First-principles data

FeNiSi (Pnma)
functional: PBEsol
atomic volume: 10.8 Å³ per atom

SnTaS2 (P63/mmc)
functional: r2SCAN+rVV10
atomic volume: 20.7 Å³ per atom
experiment: volume = 20.49 Å³/atom (diffraction)

hexagonal IrZn15 (P-6m2)
functional: revTPSS
atomic volume: 13.6 Å³ per atom

rhombohedral GaBO3 (gallium borate) (R-3c)
functional: r2SCAN
atomic volume: 7.4 Å³ per atom
experiment: volume = 8.53 Å³/atom (100 K, diffraction)

BaRhAs (P213)
functional: r2SCAN
atomic volume: 24.9 Å³ per atom

LiSbF6 (Fm-3m)
functional: r2SCAN+rVV10
atomic volume: 14.6 Å³ per atom

Ba8CoNb7O28 (Cm)
functional: HSEsol
atomic volume: 19.6 Å³ per atom

K4(CO3)2·3H2O (C2/c)
functional: r2SCANh
atomic volume: 11.7 Å³ per atom

orthorhombic NbSi (Pnma)
functional: r2SCAN
atomic volume: 15.4 Å³ per atom

triclinic Ca16NiSi7O32 (P1)
functional: r2SCAN
atomic volume: 12.3 Å³ per atom

triclinic BaV13O18 (P1)
functional: r2SCAN+U
atomic volume: 10.8 Å³ per atom
experiment: BaV13O18 (R-3): volume = 10.09 Å³/atom (diffraction)

tetragonal YAu2Si2 (I4/mmm)
functional: LDA
atomic volume: 17.6 Å³ per atom

ζ-Cu10Sn3 (P6_3/m)
functional: r2SCAN
atomic volume: 13.8 Å³ per atom
experiment: volume = 14.02 Å³/atom (diffraction)

orthorhombic SBT (Cmc2_1)
functional: r2SCAN
atomic volume: 13.8 Å³ per atom
experiment: volume = 13.65 Å³/atom (diffraction)

trigonal BiF3 (bismuth fluoride) (P321), no spin
functional: r2SCAN0
atomic volume: 12.7 Å³ per atom
experiment: BiF3 (Fm-3m): volume = 12.09 Å³/atom (295 K, diffraction)

tetragonal Ag2HgSiSe4 (I-4)
functional: r2SCAN+rVV10
atomic volume: 25.4 Å³ per atom